Comparing methods with experiment: lattice constant a

Eu3InO (Pm-3m): calculated: PBE 5.033 Å; PBEsol 4.933 Å | lab: 5.128 Å (single crystal, single-crystal X-ray diffraction)
CsGdS2 (P63/mmc): calculated: PBEsol 4.079 Å | lab: 4.111 Å
corundum-type Ga2O3: calculated: LDA 4.961 Å; PBE 5.066 Å; PBEsol 5.006 Å; HSE06 4.981 Å; r2SCAN 4.998 Å | lab: 4.98 Å (α); 4.979 Å (α (corundum type), 297 K, X-ray diffraction); 4.982 Å (corundum); 4.983 Å
SrFe12O19 (P63/mmc): calculated: RPBE 5.933 Å; r2SCAN 5.86 Å; PBE0 5.879 Å; PBE 5.781 Å; PBEsol 5.574 Å | lab: 5.864 Å (M-type hexagonal ferrite)
Fe3Pt (I4/mmm): calculated: PBEsol 3.659 Å | lab: 5.73 Å (tetragonal)
Ca2CuFeO3Se (P4/nmm): calculated: PBEsol 3.796 Å | lab: 3.864 Å (300 K, synchrotron powder X-ray diffraction); 3.86 Å (powder XRD); 3.861 Å (powder XRD)
GdRuSi (P4/nmm): calculated: PBEsol 4.167 Å | lab: 4.173 Å (CeFeSi type); 4.192 Å (CeFeSi type, 298 K, X-ray powder diffraction)
Mg2FeH6 (Fm-3m): calculated: PBE 6.399 Å; r2SCAN 6.345 Å; PBEsol 6.336 Å; HSE06 6.332 Å | lab: 6.43 Å (diffraction)